Calculated properties

## Cd2GeSiAs4 (I-4), at 3 gigapascals
DFT-PBEsol results
lowest optical-branch frequency at the BZ center (negative for an imaginary mode): 35.50 1/cm

## Al2Si2O7 (C2/m)
DFT-PBEsol results
speed of sound (shear waves, polycrystal): 4.899 km/s
Debye temperature (elastic): 763.3 K

## Sr2EuAl (P4mm)
SevenNet-0 (machine-learned potential) results
Hill shear modulus: 7.53 GPa
VRH Young's modulus: 19.73 GPa
elastic constant C11: 25.92 GPa
elastic constant C12: 11.71 GPa
elastic constant C13: 13.75 GPa
elastic constant C33: 26.42 GPa

## Ba8P4SO (C2/m)
r2SCAN+D3(BJ)-ATM results
ε∞ (isotropic average): 7.120
direction-averaged n(0): 2.668

## NbSrNO2 (P4mm), strained +1.5% in shear between [100] and [001]
GW (G₀W₀@PBE) results
calculated bandgap energy: 2.91 eV
measured: unstrained NbSrNO2 (phase not stated): band gap 1.8 eV

## BiBaO2I (I4mm)
MACE-MPA-0 (machine-learned potential) results
lowest optical-branch frequency at the BZ center (negative for an imaginary mode): 24.02 1/cm

## RhGeO4 (Cmmm)
hybrid DFT (HSE06) results
remark: without LO-TO splitting
maximum zone-center phonon frequency (no LO-TO splitting): 839 1/cm

## HfSr2S4 (Pbam)
Hartree-Fock+SOC results
calculated lowest direct bandgap: 8.727 eV

## CoBaSO (P2_1/m)
OFR2 results
largest on-site spin moment: 2.217 μ_B
measured: CoBaSO (orthorhombic, BaZnSO type, Cmcm): ordered moment 2.75 μB (for Co, neutron powder diffraction)

## HfMnO3 (R-3)
MACE-MPA-0 (machine-learned potential) results
volume: 12.8 Å³/atom

## RuTaHf2 (P4/mmm)
DFT-PBEsol results
density of states within about 0.2 eV of the Fermi energy: 0.887 states/eV per atom
average electron speed at the Fermi level: 4.433 10⁵ m/s
Hill shear modulus: 80.54 GPa
VRH Young's modulus: 209.4 GPa
elastic constant C11: 298.8 GPa
elastic constant C12: 113.3 GPa

## Ta7Ni (P4/mmm)
DFT-PBEsol results
compression modulus: 211 GPa

## KVTe3 (C2221)
hybrid DFT (HSE06) results
lowest optical-branch frequency at the BZ center (negative for an imaginary mode): 15.26 1/cm

## NbLaBa2O6 (C2/m), uniaxially strained by -2% along [100]
DFT (r2SCAN) results
lowest optical-branch frequency at the BZ center (negative for an imaginary mode): 65.39 1/cm

## Co4AgNb (F-43m)
DFT (LDA) results
density of states within about 0.2 eV of the Fermi energy: 1.428 states/eV per atom
spin polarisation of the electronic states near the Fermi level: -51.33 %
largest on-site spin moment: 0.679 μ_B

## Ga3P2As (I-4m2), (001)-plane biaxial strain: -2%
DFT (r2SCAN) results
a: 3.827 Å
c lattice constant: 16.83 Å
mass density: 4.663 g/cm³
mean nearest-neighbour (NN) spacing: 2.362 Å
minimum first-shell distance around As: 2.412 Å
maximum distance from As to its first-shell neighbors: 2.412 Å

## InAgCa2 (P4/mmm)
HSEsol results
remark: doubtful
average electron speed at the Fermi level: 4.777 10⁵ m/s

## L10 NiPd (P4/mmm)
PET-OMat-S (machine-learned potential) results
compression modulus: 175 GPa

## Al2GaP3 (Pmn2_1)
revTPSS results
calculated bandgap energy: 1.48 eV

## ScAgSe2 (I-42d)
DFT (r2SCAN) results
remark: doubtful
mh* (harmonic average over directions): 1.426 m_0

## BiCuRb2 (Cmcm)
MACE-MPA-0 (machine-learned potential) results
lowest optical-branch frequency at the BZ center (negative for an imaginary mode): -29.69 1/cm

## VGe2 (P6_222)
DFT-PBEsol results
density of states within about 0.4 eV of the Fermi energy: 0.524 states/eV per atom

## Ni3La2Ge (P-6m2)
MACE-MPA-0 (machine-learned potential) results
remark: without LO-TO splitting
maximum zone-center phonon frequency (no LO-TO splitting): 213 1/cm

## TaAlBa2O6 (Fm-3m)
hybrid DFT (HSE06) results
calculated bandgap energy: 4.78 eV